Crystal; Space group; System; Theory; Remark; Result; measured
rhombohedral HfGeAs2; R-3m; -; r2SCAN+rVV10; -; "mass per unit volume 8.15 g/cm³; decomposition energy ΔE_d (compound minus competing phases) 205 meV per atom; atomization energy per atom 4.67 eV/atom; Fermi-level density of states 0.15 per eV per atom"; -
hexagonal Laves phase Fe2Nb; -; (10-12) surface; r²SCAN; -; work function 3.98 eV; -
NiB; Pmma; -; r²SCAN; -; volume 8.5 Å³ per atom; NiB (Cmcm): volume = 8.02 Å³/atom (diffraction)
trigonal Ra2SiO4; P-3m1; -; r²SCAN; -; "mass per unit volume 7.04 g/cm³; decomposition energy ΔE_d (compound minus competing phases) 95 meV per atom; atomization energy per atom 5.78 eV/atom"; -
monoclinic NiTeSe5; P21/m; -; r2SCAN+rVV10; -; computed energy gap 0.00 eV; -
rhombohedral FeB2; R-3m; -; r²SCAN; -; volume 7.8 Å³ per atom; FeB2 (P6/mmm): volume = 8.12 Å³/atom (diffraction)
triclinic NbBiO3; P-1; -; r2SCAN+rVV10; -; computed energy gap 0.00 eV; -
CaYMnZrO6; Cc; (11-1) surface; r²SCAN; -; surface energy γ 1.27 J/m^2; -
monoclinic SnCs2I4Cl2; C2/m; -; r²SCAN; -; volume 42.3 Å³ per atom; -
trigonal TcMn2O6; P-31m; -; r2SCANh; -; "largest atomic magnetic moment 2.48 μB; saturation magnetisation μ_0M_s 0.00 T; min(E_non-FM) − E_FM -52 meV per magnetic atom"; -
tetragonal Ba5CAs2; I41/a; -; r²SCAN; the magnetic order is undecided; "largest atomic magnetic moment 0.05 μB; saturation magnetisation μ_0M_s 0.06 T; magnitude of the spin polarization at the Fermi level 61 %"; -
orthorhombic CdTe; Pnnm; -; HSE06+D3; -; volume 32.3 Å³ per atom; CdTe (F-43m): volume = 34.01 Å³/atom (diffraction)
cubic Sc2CoS4; Fd-3m; -; r²SCAN; -; "largest atomic magnetic moment 2.41 μB; saturation magnetisation μ_0M_s 0.00 T; min(E_non-FM) − E_FM -19 meV per magnetic atom"; -
monoclinic GaIn7Fe6O21; P21/m; -; r2SCAN+U; -; "largest atomic magnetic moment 3.88 μB; saturation magnetisation μ_0M_s 0.00 T; min(E_non-FM) − E_FM -170 meV per magnetic atom"; -
triclinic TaGaCoS5; P1; -; r2SCAN+rVV10; -; E_form -0.79 eV/atom; -
monoclinic GaZnFeGe; P21/c; -; r²SCAN; the magnetic order is undecided; magnetic moment 0.00 μ_B/atom; -
rhombohedral TcMoC2; R-3m; -; r²SCAN; -; "mass per unit volume 8.97 g/cm³; decomposition energy ΔE_d (compound minus competing phases) 259 meV per atom; atomization energy per atom 6.63 eV/atom; Fermi-level density of states 0.35 per eV per atom"; -
monoclinic InFeBiTe4; P21/c; -; r2SCAN+rVV10; -; volume 34.5 Å³ per atom; -
trigonal In2SbTe2; P-3m1; -; r2SCAN+rVV10; -; magnetic moment 0.00 μ_B/atom; -
tetragonal Fe12V2Ta3Sc; I-4m2; -; r²SCAN; -; bulk modulus B 175 GPa; -
Zn2WO5; I41/amd; -; r²SCAN; -; magnetic moment 0.00 μ_B/atom; -
Ba2SrFeN3; P-1; -; r²SCAN; -; "largest atomic magnetic moment 1.65 μB; saturation magnetisation μ_0M_s 0.00 T; min(E_non-FM) − E_FM -36 meV per magnetic atom"; -
Na2HgO2; I4/mmm; -; r²SCAN; -; E_form -1.21 eV/atom; -
monoclinic VGd2O5; C2/c; -; r2SCAN+U; -; volume 14.6 Å³ per atom; -
FeHfZrS5; C2/m; -; HSE06+D3; -; "computed minimum direct energy gap 1.56 eV; mass per unit volume 5.04 g/cm³"; -
Li15PdTe8; F-43m; -; r²SCAN; -; E_form -1.09 eV/atom; -
tetragonal Ga8PdMn3; P4/mmm; (100) surface; r²SCAN; -; surface energy γ 1.00 J/m^2; -
AgIn2AsS2; I-4m2; (001) surface; r2SCAN+rVV10; -; ionization energy 5.52 eV; -
orthorhombic V2CrO2F4; Pmn21; -; r2SCAN+U; -; volume 11.3 Å³ per atom; -
hexagonal Nb3Zr6C2N7; P-6m2; -; r²SCAN; -; volume 11.8 Å³ per atom; -
Co8Ni15B6; Fm-3m; double counting: fixed, bands: pbesol, kelvin: 600; PBEsol+DMFT at 600 K with a fixed double counting; -; share of the density of states projected onto magnetic ions at the poorer gap edge in dynamical mean-field theory (0 if there is no gap or a wide band sets it) 0.00 %; -
monoclinic InNiTlI6; P21/c; -; r2SCAN+U; -; volume 46.2 Å³ per atom; -